Crystal  Space group  Case  expt.  Functional  Remark  Top optical phonon [cm-1]
rhombohedral β-CuCNS  -  -  highest zone-centre phonon 2173 cm⁻¹ (3-layer polytype, powder, Raman)  r2SCAN  without LO-TO splitting  2230
Pb4ZnS3Se2  R3m  on the lattice of Pb4CdS3Se2  -  HSE06  without LO-TO splitting  238
Fr2CuAgO4  #38  under uniaxial strain of +3% in the [100] direction, other dimensions fixed  -  PBEsol  without LO-TO splitting  602
γ-GaSe  R3m  +1.6% uniaxial strain along [11-20]  unstrained GaSe (γ, R3m): highest zone-centre phonon 307.4 cm⁻¹ (single crystal, 298 K, A1 mode, Raman scattering)  BEEF-vdW  doubtful: the differences between the cells may be largely numerical noise or rounding; without LO-TO splitting  287
tetragonal SrCuO2  -  -  SrCuO2 (Cmcm): highest zone-centre phonon 580 cm⁻¹ (single crystal, polarized far-infrared reflectivity fit)  MACE-MPA-0 (machine-learned potential)  without LO-TO splitting  482
RbNa2P  #59  -  -  HSE06  without LO-TO splitting  229
L12 CrNi3  -  under uniaxial strain of -1% in the [001] direction  -  r2SCAN  without LO-TO splitting  293
V2S3Te  #156  same cell size and shape as Ge2S3Te  -  rVV10  without LO-TO splitting  310
GeSi4C  #8  -  -  LDA  without LO-TO splitting  736
K3AgO2  #72  -  -  SevenNet-l3i5 (machine-learned potential)  without LO-TO splitting  394
Sn5GeSi4C2  #8  (001) in-plane biaxial strain of -2%  -  r2SCAN  without LO-TO splitting  811
LaCoSb2  #129  -  -  r2SCAN  without LO-TO splitting  225
NaAuI2  #194  -  -  r2SCAN  without LO-TO splitting  206
Z-phase TaCrN  P4/nmm  -  -  r2SCAN  without LO-TO splitting  588
CdPt5As  #123  -  -  PET-OMat-S (machine-learned potential)  without LO-TO splitting  220
CaPdRuGe2  #119  -  -  r2SCAN  without LO-TO splitting  257